[HSE06+D3] ICl3 (P-1): a = 5.622 Å, lattice constant b = 5.969 Å, lattice parameter c = 8.549 Å, D_calc = 2.891 g/cm3, average nearest-neighbor distance ⟨d_NN⟩ = 2.437 Å, distance from iodine to the closest atom in its first coordination shell = 2.345 Å; vs experimental value: a = 5.48 Å (X-ray diffraction, on the paper's own axes), density 3.1 g/cm³
[r2SCAN] Mg₂ZrTiO₆ (R3, rhombohedral), +1.2% biaxial strain in the (11-20) plane: a = 5.210 Å, lattice parameter c = 28.33 Å, D_calc = 4.290 g/cm3, average nearest-neighbor distance ⟨d_NN⟩ = 1.969 Å, distance from oxygen to the closest atom in its first coordination shell = 1.875 Å, largest O–ligand distance in the first coordination shell = 2.249 Å
[r2SCAN] Bi₂RuTiO₆ (R-3m, rhombohedral), at 4.5 GPa: a = 5.412 Å, lattice parameter c = 14.65 Å, D_calc = 8.885 g/cm3, average nearest-neighbor distance ⟨d_NN⟩ = 2.038 Å, distance from ruthenium to the closest atom in its first coordination shell = 2.041 Å, largest Ru–ligand distance in the first coordination shell = 2.041 Å
[r2SCAN] GeSi₅ (P3m1, trigonal), +2.4% uniaxial strain along [11-20]: a = 3.860 Å, lattice parameter c = 19.07 Å, D_calc = 2.833 g/cm3, average nearest-neighbor distance ⟨d_NN⟩ = 2.366 Å, distance from silicon to the closest atom in its first coordination shell = 2.360 Å, largest Si–ligand distance in the first coordination shell = 2.418 Å
[r2SCAN] Ti₂VMoC₄ (C2/m, monoclinic): a = 10.10 Å, lattice constant b = 3.022 Å, lattice parameter c = 5.233 Å, D_calc = 6.136 g/cm3, average nearest-neighbor distance ⟨d_NN⟩ = 2.120 Å, lattice parameter β (conventional cell) = 99.98 deg
[HSE06] MgZnS₂ (Pmc2₁, orthorhombic), -2.4% uniaxial strain along [010]: a = 3.961 Å, lattice constant b = 6.645 Å, lattice parameter c = 6.413 Å, D_calc = 3.026 g/cm3, average nearest-neighbor distance ⟨d_NN⟩ = 2.366 Å, distance from sulfur to the closest atom in its first coordination shell = 2.337 Å
[r2SCAN] In₆AlP₃As₄ (R3m, rhombohedral): a = 3.894 Å, lattice parameter c = 68.18 Å, D_calc = 6.166 g/cm3, average nearest-neighbor distance ⟨d_NN⟩ = 2.746 Å, distance from arsenic to the closest atom in its first coordination shell = 2.802 Å, largest As–ligand distance in the first coordination shell = 2.847 Å
[r2SCAN] WTiIr₂O₈ (Cmm2, orthorhombic): a = 6.632 Å, lattice constant b = 6.720 Å, lattice parameter c = 5.915 Å, D_calc = 9.374 g/cm3, average nearest-neighbor distance ⟨d_NN⟩ = 1.929 Å, distance from oxygen to the closest atom in its first coordination shell = 1.866 Å
[r2SCAN+D3(BJ)] C₈H₆N₂O₂S₄ (P-1, triclinic): a = 4.747 Å, lattice constant b = 5.447 Å, lattice parameter c = 10.60 Å, D_calc = 1.796 g/cm3, average nearest-neighbor distance ⟨d_NN⟩ = 1.294 Å; vs experimental value: a = 4.733, b = 5.627, c = 10.879 Å (single crystal, 298 K, single-crystal X-ray diffraction, on the paper's own axes)
[r2SCAN] ZrV2WN2 (P4mm): a = 3.107 Å, lattice parameter c = 7.373 Å, D_calc = 9.450 g/cm3, average nearest-neighbor distance ⟨d_NN⟩ = 2.105 Å
[PBEsol] CoCuAuNi₂ (P4mm, tetragonal), -0.8% biaxial strain in the (001) plane: a = 2.628 Å, lattice parameter c = 17.29 Å, D_calc = 12.15 g/cm3, average nearest-neighbor distance ⟨d_NN⟩ = 2.479 Å, distance from gold to the closest atom in its first coordination shell = 2.628 Å, largest Au–ligand distance in the first coordination shell = 2.717 Å
[PBEsol] NaLaIn₂I₆ (R3, rhombohedral): a = 8.391 Å, lattice parameter c = 21.18 Å, D_calc = 4.447 g/cm3, average nearest-neighbor distance ⟨d_NN⟩ = 3.190 Å